{"formula": "calcium titanate-type magnesium aluminum oxide", "xc": "r2SCAN0", "computed minimum vertical band gap [eV]": 8.778}
{"formula": "TiRhCu", "sg": "C2/c", "case": "+3% biaxial strain in the (010) plane", "xc": "r2SCAN", "maximum distance from Rh to its first-shell neighbors [Å]": 3.059, "ε⊥ (normal to the (010) plane) [%]": -2.187}
{"formula": "trigonal Cd2 Te3 Zn1", "sg": "P3m1, No. 156", "case": "+1% (0001) biaxial strain, out-of-plane dimension fixed", "xc": "SevenNet-0 (machine-learned potential)", "remark": "without LO-TO splitting", "highest Γ-point phonon frequency [cm^-1]": 154}
{"formula": "defect chalcopyrite cobalt thiogallate", "xc": "PBEsol", "maximum spin magnetic moment on a single atom [μ_B]": 2.103}
{"formula": "cubic Cd1 Cu2 Zr1", "sg": "Fm-3m, No. 225", "case": "with the lattice vectors of ZrCu2Ga", "xc": "PBEsol", "computed E_gap [eV]": 0.00}
{"formula": "CaAg2GeS4", "sg": "I222", "case": "+1.5% uniaxial strain along [100], other dimensions held", "xc": "HSE06", "computed E_gap [eV]": 1.29}
{"formula": "Cu2S3", "sg": "Fdd2", "xc": "AM05+U", "computed minimum vertical band gap [eV]": 0.971}
{"formula": "tetragonal lanthanum orthophosphate", "sg": "I41/a, No. 88", "xc": "HSE06", "Debye temperature from elastic constants [K]": 425.8}
{"formula": "tetragonal As1 Ca1 Ge1 Ru2", "sg": "I4mm, No. 107", "xc": "PBEsol", "density of electronic states g(E) within roughly 0.4 eV on either side of the Fermi level [states/eV per atom]": 0.494}
{"formula": "Li2TlAsCl6", "sg": "R-3", "xc": "PBEsol", "bulk modulus K [GPa]": 19}
{"formula": "MoV2S6", "sg": "R-3", "case": "+0.8% uniaxial strain along [11-20]", "xc": "r2SCAN+rVV10", "mean atomic volume [Å³ per atom]": 17.4}
{"formula": "orthorhombic Al3 As1 In1 Sb3", "sg": "Amm2, No. 38", "xc": "PET-MAD-S 1.6 (machine-learned potential)", "Debye temperature from elastic constants [K]": 257.9}
{"formula": "MoPt", "sg": "Pmma", "case": "-0.5% uniaxial strain along [001]", "xc": "r2SCAN", "mean atomic volume [Å³ per atom]": 15.1}
{"formula": "lime (CaO)", "case": "+1.6% (111) biaxial strain", "xc": "rigid-ion Morse (force field)", "mean atomic volume [Å³ per atom]": 13.8, "measured": "unstrained CaO (Fm-3m): volume 13.92 Å³/atom (300 K, diffraction)"}
{"formula": "AgSbF4", "sg": "P4/mmm", "xc": "PBEsol+D4", "remark": "doubtful", "directional harmonic mean hole mass ⟨1/mh*⟩⁻¹ [m0]": 1.643}
{"formula": "tetragonal Au3 Ni1", "sg": "I4/mmm, No. 139", "xc": "HSE06", "remark": "doubtful: it includes the strain energy of another functional's geometry", "heat of formation [eV atom⁻¹]": 0.13}
{"formula": "cubic trivanadium silicide", "sg": "Pm-3m, No. 221", "xc": "MS-B86bl", "heat of formation [eV atom⁻¹]": -0.35, "measured": "V3Si (A15, Pm-3n): formation enthalpy -37 kcal/mol (298 K)"}
{"formula": "SnZr2Se3S3", "sg": "P1", "xc": "rVV10", "mean atomic volume [Å³ per atom]": 25.3}
{"formula": "tetragonal Ir2 Rh1 Sc1", "sg": "P4/mmm, No. 123", "xc": "HSE06", "density of electronic states g(E) within roughly 0.2 eV on either side of the Fermi level [states/eV per atom]": 0.680, "Fermi velocity averaged over the Fermi surface [10⁵ m/s]": 5.324, "isotropic shear modulus μ (Hill approximation) [GPa]": 129.2, "Hill-averaged Young's modulus [GPa]": 330.6, "C11 [GPa]": 374.6, "C12 [GPa]": 179.5}
{"formula": "tetragonal Ga1 Li2 O4 Sc1", "sg": "I-4, No. 82", "xc": "r2SCAN", "mean atomic volume [Å³ per atom]": 11.5}
{"formula": "trigonal Al1 As1 Ge1 Se1", "sg": "P3m1, No. 156", "case": "with the lattice vectors of AlAsSiSe", "xc": "rVV10", "remark": "without LO-TO splitting", "highest Γ-point phonon frequency [cm^-1]": 401}
{"formula": "MoSi2-type Au2Al", "sg": "I4/mmm, No. 139", "case": "+1% (001) biaxial strain", "xc": "r2SCAN", "ε⊥ (normal to the (001) plane) [%]": -1.179}
{"formula": "rhombohedral As1 Ga1 In4 Sb4", "sg": "R3m, No. 160", "case": "at 4.5 GPa", "xc": "LDA", "computed E_gap [eV]": 0.00}
{"formula": "rhombohedral Fe3 Ta2 V1", "sg": "R-3m, No. 166", "xc": "PBEsol", "heat of formation [eV atom⁻¹]": -0.28}